Simulation summary

* Ir2ZnB2 (I4/mmm), -1.2% biaxial strain parallel to (001): PET-OMAD-S+D3(BJ) (machine-learned potential) (remark: without LO-TO splitting) highest zone-center phonon 727 cm⁻¹
* CoAgSi2 (Pmn21): PET-OMat-S (machine-learned potential) (remark: without LO-TO splitting) highest zone-center phonon 430 cm⁻¹
* CoPd2Au2Cu (Pm): EAM (force field) (remark: without LO-TO splitting) highest zone-center phonon 219 cm⁻¹
* Tl2BrI (P4/mmm): PET-OMAD-S (machine-learned potential) (remark: without LO-TO splitting) highest zone-center phonon 65 cm⁻¹
* Bi2S3 (R-3m): optB88-vdW (remark: without LO-TO splitting) highest zone-center phonon 253 cm⁻¹
* Cu2O (Pn-3m), +2.4% biaxial strain in the (110) plane: DFT (PBEsol) (remark: without LO-TO splitting) highest zone-center phonon 657 cm⁻¹; vs experiment: unstrained Cu2O (Pn-3m): highest zone-centre phonon = 79 meV (Γ4- (Γ15-) mode)
* Nb2CSb (P63/mmc), on the lattice of Nb2CAs: DFT (PBEsol) (remark: without LO-TO splitting) highest zone-center phonon 695 cm⁻¹
* CdCl2 (R-3m), +4.5% biaxial strain parallel to (0001): PBE+D3(BJ) (remark: without LO-TO splitting) highest zone-center phonon 212 cm⁻¹
* ZrS2, atomically thin sheet, +0.75% in-plane biaxial strain: DFT (PBEsol) (remark: without LO-TO splitting) highest zone-center phonon 337 cm⁻¹
* BaIn2 (P4/nmm), -1.5% uniaxial strain along [110]: DFT (PBEsol) (remark: without LO-TO splitting) highest zone-center phonon 131 cm⁻¹
* Cs2LiInI6 (P4/mmm): PET-MAD-S 1.6 (machine-learned potential) (remark: without LO-TO splitting) highest zone-center phonon 189 cm⁻¹
* CeRu2Si2 (I4/mmm), -1.5% biaxial strain parallel to (001): DFT (PBE) (remark: without LO-TO splitting) highest zone-center phonon 396 cm⁻¹
* NiCuAl2 (P4/mmm), +2.4% biaxial strain parallel to (001): MACE-MPA-0 (machine-learned potential) (remark: without LO-TO splitting) highest zone-center phonon 342 cm⁻¹
* LaYO3 (P3m1), at 5 GPa: DFT (PBEsol) (remark: without LO-TO splitting) highest zone-center phonon 507 cm⁻¹
* MgZnSeTe (Pmm2), +1% biaxial strain parallel to (001): PBEsol+U (remark: without LO-TO splitting) highest zone-center phonon 280 cm⁻¹
* CuO, sheet: SevenNet-0 (machine-learned potential) (remark: doubtful; without LO-TO splitting) highest zone-center phonon 479 cm⁻¹
* CsWN2F (P4/mmm): PET-MAD-S 1.6 (machine-learned potential) (remark: without LO-TO splitting) highest zone-center phonon 490 cm⁻¹
* Sb2Se2Te (R-3m): r2SCAN+rVV10 (remark: without LO-TO splitting) highest zone-center phonon 196 cm⁻¹
* rock-salt PbSe (Fm-3m): MS2 (remark: without LO-TO splitting) highest zone-center phonon 46 cm⁻¹; vs experiment: zone-centre TO phonon = 44 cm⁻¹ (300 K)
* Cu2S (P43212), [110] axis strained by +1%, remaining dimensions unchanged: DFT (PBEsol) (remark: without LO-TO splitting) highest zone-center phonon 333 cm⁻¹
* Ba2ZnN2 (I4/mmm): DFT (PBEsol) (remark: without LO-TO splitting) highest zone-center phonon 644 cm⁻¹
* moncheite (PtTe2), -1.5% biaxial strain parallel to (10-10): DFT (PBE) (remark: without LO-TO splitting) highest zone-center phonon 166 cm⁻¹
* InBNP (P3m1): DFT (PBE) (remark: without LO-TO splitting) highest zone-center phonon 903 cm⁻¹
* BeSc2P2Te (P-6m2): DFT (r2SCAN) (remark: without LO-TO splitting) highest zone-center phonon 910 cm⁻¹
* wurtzite InP (P63mc), +1% [0001] uniaxial strain: r2SCAN+D4 (remark: without LO-TO splitting) highest zone-center phonon 332 cm⁻¹; vs experiment: unstrained InP (zincblende, F-43m): highest zone-centre phonon = 308.2 cm⁻¹ (4.2 K, quoted from earlier work)
* PbSi2Ge3 (I-4m2): AM05 (remark: without LO-TO splitting) highest zone-center phonon 371 cm⁻¹
* Li4CoF7 (F-43m): PET-OMat-S (machine-learned potential) (remark: without LO-TO splitting) highest zone-center phonon 679 cm⁻¹
* As2Te3, atomically thin sheet, uniaxial strain of -0.75% parallel to the shortest primitive vector: DFT (PBEsol) (remark: without LO-TO splitting) highest zone-center phonon 211 cm⁻¹
* hexagonal close-packed Li, under +1.8% shear between [11-20] and [1-100]: DFT (PBE) (remark: without LO-TO splitting) highest zone-center phonon 320 cm⁻¹
* InGa2PAs2 (P3m1), +1% [11-20] uniaxial strain: GFN1-xTB (tight binding) (remark: without LO-TO splitting) highest zone-center phonon 332 cm⁻¹
* ZrO2 (P42/nmc), +3% uniaxial strain along [001]: PET-OMat-S (machine-learned potential) (remark: without LO-TO splitting) highest zone-center phonon 620 cm⁻¹; vs experiment: unstrained ZrO2 (tetragonal, P42/nmc): highest zone-centre phonon = 648 cm⁻¹ (powder, Raman spectroscopy)
* NiAg (R-3m): DFT (PBEsol) (remark: without LO-TO splitting) highest zone-center phonon 249 cm⁻¹